When CsLuCdTe3 (Cmcm) is calculated with HSE06, the theoretical min. direct gap is 2.31 eV, the ρ_calc is 5.86 g/cm^3 and the energy above the convex hull of competing phases is -8 meV per atom. Measurements on CsLuCdTe3 (Cmcm) find a density of 6.106 g/cm³ (orthorhombic, X-ray density). We ran PBE0 on TaIrSn (F-43m) and found that its theoretical min. direct gap is 3.00 eV and its ρ_calc is 13.86 g/cm^3. In the lab, it shows a smallest direct gap of 2.4 eV (powder, diffuse reflectance). When CsVI3 (P6_3/mmc) is calculated with HSE06+D3, the theoretical min. direct gap is 3.72 eV and the ρ_calc is 5.11 g/cm^3. We ran HSE06 on SrBeSbH (P3m1) and found that its theoretical min. direct gap is 2.76 eV. We ran HSE06 on Li2Mg2GeO5 (Cmc2_1) and found that its theoretical min. direct gap is 4.25 eV. When NaAgF4 (C2/m) is calculated with HSE06, the theoretical min. direct gap is 3.48 eV. We ran HSEsol on NbS4 (C2/m) and found that its theoretical min. direct gap is 1.73 eV, its ρ_calc is 3.08 g/cm^3 and its energy above the convex hull of competing phases is 24 meV per atom. Experimentally, NbS4 (amorphous) has a density of 3.38 g/cm³ (mechanochemically prepared powder, gas pycnometry). When vacancy-ordered double perovskite K2PdBr6 is calculated with HSE06, the theoretical min. direct gap is 1.19 eV. When CaSO4 (P213) is calculated with HSE06, the theoretical min. direct gap is 7.44 eV. We ran PBE on GdAlO3 (R-3c) and found that its theoretical min. direct gap is 3.10 eV. In experiments on GdAlO3 (Pnma), the optical gap is 7.08 eV (host exciton energy). When NaTlO2 (R-3m) is calculated with r2SCANh, the theoretical min. direct gap is 1.85 eV, the theoretical band-gap energy (incl. SOC) is 1.70 eV, the ρ_calc is 8.11 g/cm^3 and the energy above the convex hull of competing phases is -150 meV per atom. When RbNiF4 (P-62m) is calculated with r2SCAN+U, the theoretical min. direct gap is 1.10 eV. When RbBiMgPdO6 (P312) is calculated with r2SCAN, the theoretical min. direct gap is 2.54 eV. We ran HSEsol on KAu3S2 (P6_3mc) and found that its theoretical min. direct gap is 3.02 eV and its ρ_calc is 6.89 g/cm^3. We ran HSE06 on ZnMn2Se3 (Imm2) and found that its theoretical min. direct gap is 2.94 eV. When cubic perovskite SrZrO3 is calculated with HSE06, the theoretical min. direct gap is 5.28 eV, the ρ_calc is 5.32 g/cm^3 and the energy above the convex hull of competing phases is 47 meV per atom. Experimentally, SrZrO3 (Pm-3m) has a density of 5.48 g/cm³ (cubic, theoretical density). When Cs3ZnF5 (P-43m) is calculated with HSE06, the theoretical min. direct gap is 6.18 eV. When CrV4O6 (P1) is calculated with HSE06, the theoretical min. direct gap is 1.55 eV and the ρ_calc is 5.30 g/cm^3. We ran r2SCAN+U on Co3O4 (Fd-3m) and found that its theoretical min. direct gap is 2.47 eV. When FrCuF3 (C222_1) is calculated with r2SCAN, the theoretical min. direct gap is 1.79 eV. We ran HSE06 on GaS (R3m) and found that its theoretical min. direct gap is 2.85 eV. In experiments on GaS (P63/mmc), the smallest direct gap is 2.83 eV (single crystal, 298 K, peak position, possibly excitonic, reflection peak). When Na3Sc3Zr2Se10 (C2/m) is calculated with HSE06, the theoretical min. direct gap is 1.24 eV. When Na5CuO2S (P4/mmm) is calculated with HSE06, the theoretical min. direct gap is 3.46 eV. When SrCdSe2 (R-3m) is calculated with r2SCANh, the theoretical min. direct gap is 2.55 eV, the ρ_calc is 5.60 g/cm^3 and the energy above the convex hull of competing phases is 98 meV per atom.